Calculated properties

Formula	Space group	Case	Functional	Result	measured
Cu3RbO2	C2/c	-	DFT-PBEsol	volume 20.3 Å³/atom	-
BiAuY	Pnma	-	DFT (r2SCAN)	volume 25.8 Å³/atom	-
InCuY2Se4	Cmcm	-	r²SCAN+rVV10	density 5.58 g/cm³; energy above competing phases 56 meV/atom; cohesive energy 4.76 eV/atom	-
FeCsF3	Cmmm	-	r²SCAN+U	density 5.24 g/cm³; energy above competing phases 20 meV/atom	-
Ba2ZrSnO6	P-3m1	-	HSEsol	volume 14.6 Å³/atom	-
MnVB2O6	P-1	-	r²SCAN+U	largest atomic moment 4.25 μB; magnetisation 0.00 T; lead of parallel spins over the best other order -3 meV per magnetic atom	-
TlBa2Cs	Fm-3m	-	DFT (r2SCAN)	formation energy -0.15 eV/atom	-
CsCl-type TlBr	Pm-3m	-	r²SCAN+rVV10	density 7.68 g/cm³; energy above competing phases -204 meV/atom; cohesive energy 2.87 eV/atom	density 7.56 g/cm³ (300 K), cohesive energy 2.4 eV per atom
VRhO4	C2/m	-	DFT (r2SCAN)	formation energy -1.81 eV/atom	-
CsAu3S2	Cmcm	-	r²SCAN+rVV10	formation energy -0.47 eV/atom	-
TlBiCdTe3	Cmcm	-	r²SCAN+rVV10	volume 33.0 Å³/atom	-
CoCs2H5	Fmm2	-	DFT (r2SCAN)	density 3.18 g/cm³; cohesive energy 2.28 eV/atom	-
Mn2SrO4	Cmmm	-	DFT (r2SCAN)	largest atomic moment 3.11 μB; magnetisation 0.00 T; lead of parallel spins over the best other order -131.1 meV per magnetic atom	-
SnTl6I10	P-31m	-	HSE06 under pressure (with r²SCAN+rVV10's cells and pressures)	least direct HSE06 gap's slope with the logarithm of the volume 4.59 eV	-
nowackiite (Zn3Cu6As4S12)	-	-	DFT (r2SCAN)	formation energy -0.43 eV/atom	-
Bi3EuO4Br4	P4mm	-	r²SCAN+rVV10	formation energy -1.65 eV/atom	-
Th3Nd2O9	I-4m2	-	DFT (r2SCAN)	volume 15.8 Å³/atom	-
Na3AsF6	C2/m	compare: mixture	DFT (LDA)	volume in LDA 13.16 Å³ per atom; formation energy in LDA -2.636 eV per atom	-
FeLi2Cl4	Cmmm	-	r²SCAN+rVV10	largest atomic moment 3.54 μB; magnetisation 0.00 T	-
TiBeN2	P3m1	-	r²SCANh	calculated least direct gap 2.84 eV; density 4.01 g/cm³	-
LiSrAs	P213	-	DFT (r2SCAN)	volume 27.4 Å³/atom	LiSrAs (Pnma): volume 23.13 Å³/atom (295 K, diffraction)
Al3Cd5B4	P-6m2	-	DFT (r2SCAN)	magnetic moment 0.00 μB/atom	-
AlLiSi2O6	C222	-	r²SCAN+rVV10	magnetic moment 0.00 μB/atom	-
Ca2BeCrN4	I-4	-	DFT (r2SCAN)	magnetic moment 0.00 μB/atom	-